According to HSE, CdZn4Se3Te2 (Cm) (-0.8% biaxial strain in the (001) plane) has a lattice parameter along the a axis of 13.83 Å, a lattice constant b of 4.172 Å, a c of 10.39 Å, a ρ of 5.482 g/cc, a mean NN distance of 2.525 Å and a distance from selenium to the closest atom in its first coordination shell of 2.471 Å.

According to HSE03, LaSr3Pd (I4mm, #107) has a V/N of 44.8 Å³/atom.

At the HLE17 level, GeSe3 (P2_1/m, #11) (+1.6% biaxial strain in the (001) plane, other dimensions held) shows a calculated smallest valence-to-conduction band gap at the same k-point of 0.485 eV.

According to r²SCAN, ScGaNb2O8 (P-1, #2) (+1.5% biaxial strain in the (010) plane) (remark: doubtful) has an average electron effective mass of 2.38 m_0.

According to PET-OMat-S (machine-learned potential), Sr2LaInTe4 (P2/m, #10) has a G_VRH of 17.64 GPa, an E_VRH of 44.58 GPa, a Poisson's ratio (Hill) of 0.263, a vL (polycrystal) of 3.248 km/s, a shear sound speed (polycrystalline) of 1.841 km/s and a θD from the mean sound velocity of 182.2 K.

At the r²SCAN level, BaRhRuSn2 (P4/nmm, #129) shows a formation energy from the elements of -0.39 eV atom⁻¹.

At the PET-OMAD-S (machine-learned potential) level, MgPb2S2Se (I4mm, #107) shows a lowest Γ-point phonon frequency excluding acoustic modes (imaginary reported as negative) of -115.3 cm⁻¹.

At the SevenNet-l3i5 (machine-learned potential) level, WNi2Si2 (I4/mmm, #139) shows a lowest Γ-point phonon frequency excluding acoustic modes (imaginary reported as negative) of -70.84 cm⁻¹.

According to GGA-PBEsol, InGa4P2As3 (Imm2) (-4.5% biaxial strain in the (001) plane, other dimensions held) has a calculated smallest valence-to-conduction band gap at the same k-point of 1.040 eV.

According to rVV10, SnBiAs2 (R3m, #160) has a lowest Γ-point phonon frequency excluding acoustic modes (imaginary reported as negative) of 24.86 cm⁻¹.

At the r²SCAN level, LaCuO2 (P6_3/mmc, #194) shows a V/N of 18.1 Å³/atom. Experiment gives LaCuO2 (R-3m) a volume of 18.10 Å³/atom (diffraction).

At the HSE level, TiV2W (Immm, #71) (-3% biaxial strain in the (100) plane, other dimensions held) shows a calculated E_gap of 0.00 eV.

According to rVV10, C18H10Br2N2O4 (P2_1/c, #14) (at 1 GPa) (remark: doubtful: the cell's symmetry or starting geometry may have kept it from a lower structure) has a calculated E_gap of 0.00 eV.

According to HSE, LaPtSnSi (Cmcm) has a density of states within about 0.2 eV of the Fermi energy of 0.274 states/eV per atom.

At the r2SCAN+rVV10 level, CS2 (P4_2/mnm, #136) (at 2 GPa) shows a lowest Γ-point phonon frequency excluding acoustic modes (imaginary reported as negative) of 81.55 cm⁻¹.

According to GGA-PBEsol, Sc5Co4In (P4/mmm, #123) has a magnetization M of 0.12 Bohr magnetons per atom.

According to MACE-MPA-0 (machine-learned potential), C15 ScNi2 has a bulk modulus K of 134 GPa.

At the r2SCAN+D3(BJ) level, Mg5HgSTe5 (Pmm2, #25) (remark: doubtful: it includes the strain energy of another functional's geometry) shows a formation energy from the elements of -0.98 eV atom⁻¹.

At the HSE level, V2MoO6 (P-31m, #162) (+1.2% biaxial strain in the (0001) plane) shows a calculated E_gap of 0.00 eV.

At the GGA-PBEsol level, Ca2Pd3AgGa4 (P-4m2, #115) (-1% biaxial strain in the (001) plane) shows a calculated E_gap of 0.00 eV.

According to GGA-PBEsol, FeIr2Ga3 (P4/mmm) has a formation energy from the elements of -0.33 eV atom⁻¹.

At the optB88-vdW level, Ba3In2O6 (I4/mmm, #139) (-0.75% uniaxial strain along [100]) shows an average electron effective mass of 0.30 m_0.

At the GGA-PBEsol level, Ti3TaC2N2 (R-3m) (+0.75% biaxial strain in the (10-10) plane) shows an εzz (z normal to the (10-10) plane) of -0.428 %.

According to GGA-PBEsol, InAu2Sb (P4/mmm, #123) has a calculated E_gap of 0.00 eV.